Compound  Symmetry  System  measured  Theory  Remark  Result
CsCl-type ZnTi(1 1 0) surface  -  6.6 Å thick  -  GGA-PBEsol  -  γ_surf 2.08 J m-2
cesium chloride(1 1 0) surface  Pm-3m  14.0 Å thick  -  PET-OMat-S (machine-learned potential)  -  γ_surf 0.14 J m-2
dimanganese antimonide  P4/nmm  -  saturation moment per atom = 0.553 μB (polycrystal, SQUID magnetometry)  GGA-PBEsol  not the ground state  magnetic moment 1.73 μB per atom
stannite copper cadmium tin sulfide  -  neutral point defect Cd_S, 32-atom supercell, referenced to the pure elements  -  GGA-PBE  -  E_f 2.00 eV
TiCdCl6  C2  isolated sheet, 1L  -  PET-MAD-S 1.6+D3(BJ) (machine-learned potential)  -  energy of cleavage 0.20 J m-2
lithium calcium silicate(1 0 0) surface  I-42m  5.0 Å thick  -  GGA-PBEsol  -  ⟨d_NN⟩ 1.774 Å; geometric slab thickness excluding atomic radii 4.295 Å; shortest interatomic distance d_min 1.621 Å
ordered Ge0.5Si0.5O2  P21  -  -  GGA-PBE  -  cell parameter a 5.067 Å; b-axis lattice constant 5.105 Å; length of lattice vector c 7.131 Å; theoretical density 2.966 g/cm^3; lattice parameter β (conventional cell) 90.26 °
aluminum niobate(0 1 0) surface  Pbcn  11.3 Å thick  -  r²SCAN+D3(BJ)  -  E_vac − E_VBM 7.10 eV
zinc blende gallium phosphide(1 1 0) surface  -  15.4 Å thick  ionisation energy = 6.01 eV ((110) face)  PBE+D3(BJ)  -  E_vac − E_VBM 5.33 eV
InMo3Se3(0001) surface  P63/m  8.9 Å thick  -  DFT-LDA  -  γ_surf 1.17 J m-2
ordered CsPbBr0.5Cl2.5  I4/mmm  -  -  PBE+D3(BJ)  -  electron effective mass m* 0.25 mₑ
YNiAl  P31m  Li substituting for Ni (9-fold site), 1 in 9  -  SevenNet-l3i5 (machine-learned potential)  -  substitution energy 1.18 eV
cubic magnesium germanide  -  point defect Sb_Ge, substituted fraction x = 1/8  undoped Mg2Ge (Fm-3m): band gap = 0.57 eV (0 K, indirect)  BLYP  -  calculated widest band gap in the vicinity of the Fermi level 0.348 eV; calculated energy gap between occupied and unoccupied states 0.000 eV
ordered In0.5Ga0.5S0.5Se0.5  P3m1  isolated sheet, 2L  -  HSE06@PBE  doubtful  E_vac − E_VBM 6.32 eV
ZrTe5  Cmcm  -  -  PET-OMat-S+D3(BJ) (machine-learned potential)  -  ΔH_f -0.48 eV/atom
GeIn2Te4  R3m  sheet, 1 layer  -  r²SCAN+rVV10  -  ΔH_f -0.24 eV/atom
SnPdAuIn  P3m1  -  -  PET-MAD-S 1.6 (machine-learned potential)  -  ΔH_f -0.36 eV/atom
fluorite-type LaH2  Fm-3m  (110) surface, 9.9 Å film  -  GGA-PBEsol  -  γ_surf 0.96 J m-2
AgLi3PCl(11-20) surface  R3m  3.5 Å thick  -  HSE06@PBE  -  calculated band gap 2.02 eV
Zr3Al  Pm-3m  (111) surface, 7.6 Å film  -  MACE-MPA-0 (machine-learned potential)  -  γ_surf 1.54 J m-2
ordered BaGe0.5Si0.5(0 1 0) surface  Amm2  10.0 Å thick  -  GGA-PBEsol  -  work function Φ 2.73 eV
ordered W0.5Mo0.5Se2  P-6m2  neutral point defect W_Mo, +0.75% biaxial (0001) strain, 24-atom supercell, elemental reference states  -  DFT-LDA  doubtful: it includes the strain energy of another functional's geometry  E_f 0.36 eV
In3SbS4  I-43m  -  -  GW (G₀W₀@PBE)  -  calculated band gap 1.32 eV
TaNbTc2  Fm-3m  (110) surface, 9.0 Å film  -  GGA-PBEsol  -  work function Φ 4.89 eV